CdHg2Te3 (C2, No. 5) ((001) in-plane biaxial strain of +2.4%, no out-of-plane cell relaxation) was studied in HSE06@PBE, where its computed energy gap equals 1.27 eV. vacancy-ordered double perovskite SnRb2Cl6 ([110] axis strained by +3%, remaining dimensions unchanged) was studied in HSE06, where its computed energy gap equals 3.88 eV. In the lab, unstrained SnRb2Cl6 (Fm-3m) shows an optical gap of 4.42 eV (powder, diffuse reflectance). Within AM05, PbTa4C4Sn (P3m1) is found to have a computed energy gap of 0.00 eV. Within PBEsol, a sheet of SnSeTe (+2.4% biaxial strain in its plane) is found to have a computed energy gap of 0.00 eV. half-Heusler TiNiSn (F-43m) was studied in PBE, where its computed energy gap equals 0.45 eV. Within PBEsol, NbVNi6 (C2/m) (+2% uniaxial strain along [001]) is found to have a computed energy gap of 0.00 eV. Within HSE06, ZrAl2BaO6 (R32, No. 155) is found to have a computed energy gap of 4.50 eV. ordered Sn0.5Ge0.5Se2 (P2/m, No. 10) (biaxial ε∥ = +3%, (100) plane) was studied in vdW-DF-cx, where its computed energy gap equals 0.00 eV. Within HSE06@PBE, 1T-SnSe2 (P-3m1, No. 164) (-1.5% axial strain in the [1-100] direction) is found to have a computed energy gap of 0.85 eV. Experimentally, unstrained SnSe2 (trigonal, P-3m1) has a band gap of 0.97 eV (indirect). TiWO4 (Pmn2_1, No. 31) (under 2 GPa pressure) was studied in PBEsol, where its computed energy gap equals 0.00 eV. Pb2YPS6 (Fm-3m, No. 225) was studied in r2SCAN, where its computed energy gap equals 0.00 eV. Within PBEsol, Ba3Ru2O7 (I4/mmm) (+1% uniaxial strain along [001]) is found to have a computed energy gap of 0.00 eV. Within GW (G₀W₀@PBE), w-BN (biaxial ε∥ = +0.75%, (0001) plane) is found to have a computed energy gap of 6.83 eV. Experimentally, unstrained BN (hexagonal, P63/mmc) has a band gap of 5.8 eV (direct). Within r2SCAN, Hf2WVO8 (Cmmm) (-1% biaxial strain in the (100) plane) is found to have a computed energy gap of 0.00 eV. ordered Cd0.5Zn0.5O (R3m, No. 160) (biaxial ε∥ = -0.5%, (11-20) plane) was studied in PBE+D3(BJ), where its computed energy gap equals 0.00 eV. NiPbCl4 (C2/m, No. 12) (biaxial ε∥ = -1.5%, (100) plane) was studied in PBE, where its computed energy gap equals 1.25 eV.